* wurtzite indium phosphide: HSE06 volume 25.7 Å³/atom [measured: InP (F-43m): volume = 25.41 Å³/atom (diffraction)]
* Cs2SeSO5 (No. 1): r2SCAN+rVV10 volume 23.1 Å³/atom
* CdHg5Se2Te4 (Cm), at 1 GPa: r2SCAN+D3(BJ) volume 32.1 Å³/atom
* vacancy-ordered double perovskite cesium zirconium bromide: r2SCANh volume 36.5 Å³/atom
* Na2LaBiTeS3 (No. 6): r2SCAN+rVV10+SOC volume 26.5 Å³/atom
* Mo-Pt-Ga compound Mo6PtGa (No. 200): GGA-PBEsol volume 15.0 Å³/atom
* Na2MgZnSTe2 (No. 8): r²SCAN volume 27.1 Å³/atom
* Zn2SeS (No. 115), (1,1) superlattice: r²SCAN volume 21.1 Å³/atom
* MgCd3Te4 (Amm2): r2SCAN+SOC volume 34.9 Å³/atom
* anatase hafnium oxide: PET-OMAD-S+D3(BJ) (machine-learned potential) volume 13.6 Å³/atom [measured: HfO2 (P21/c): volume = 11.53 Å³/atom (diffraction)]
* hexagonal germanium dioxide, uniaxially strained by -0.8% along [1-100]: rigid-ion Morse (force field) volume 16.5 Å³/atom [measured: unstrained GeO2 (P3121): volume = 13.54 Å³/atom (298 K, diffraction)]
* rock-salt gallium telluride (No. 225): GGA-PBEsol volume 24.4 Å³/atom [measured: GaTe (C2/m): volume = 29.94 Å³/atom (diffraction)]
* GaScIn2N4 (gallium scandium indium nitride) (No. 12): r²SCAN volume 11.5 Å³/atom
* In2ZrF6 (indium zirconium fluoride) (No. 164), (0001) biaxial strain, ε = -1.2%: optB88-vdW volume 17.2 Å³/atom
* BSeCl (Amm2), -1% uniaxial strain along [010]: rVV10 volume 23.8 Å³/atom
* Ba2CdB2O6 (C2/m), +2% uniaxial strain along [010]: LDA volume 13.0 Å³/atom
* Ti3NbC2N2 (No. 25): rVV10 volume 10.8 Å³/atom
* Pt-Ag compound PtAg3 (No. 221), uniaxially strained by +1% along [001]: GGA-PBEsol volume 16.1 Å³/atom
* Y-Ag-Zn compound Y3AgZn2 (No. 123): HSEsol volume 22.6 Å³/atom
* InGaSeTe (No. 1): r2SCAN+D3(BJ) volume 29.4 Å³/atom
* CuHg2GaTe3S (No. 8): HSE06 volume 28.9 Å³/atom
* HfTiIr2Ag2Ga2 (No. 115): HSE06 volume 15.9 Å³/atom
* hafnium indium carbide (No. 160): vdW-DF-cx volume 17.3 Å³/atom
* Co-Mn-Ni compound CoMn3Ni4 (No. 123): MEAM (force field) (remark: not the ground state) volume 11.5 Å³/atom